Pt2Ga (P6_3/mmc) | r²SCAN | computed E_gap: 0.0 eV
FeCoNi3 (R3m) | GGA-PBEsol | computed E_gap: 0.0 eV
AuNiSn (P-62m), (11-20) biaxial strain, ε = -0.8% | HSE | computed E_gap: 0.0 eV
LiNiGa6 (P4/mmm) | HSE | computed E_gap: 0.0 eV
Ge6S5 (C2/m) | HSE | computed E_gap: 0.0 eV
MoMnIrGe (F-43m) | PBEsol+DMFT | computed E_gap: 0.0 eV
Fe2Al9 (P21/c) | MN12-SX | computed E_gap: 0.0 eV
PtCoO2 (R-3m), -1% uniaxial strain along [1-100] | r2SCAN+SOC | computed E_gap: 0.0 eV [experiment: unstrained PtCoO2 (delafossite 3R, R-3m): band gap = 0 eV (metallic, no gap)]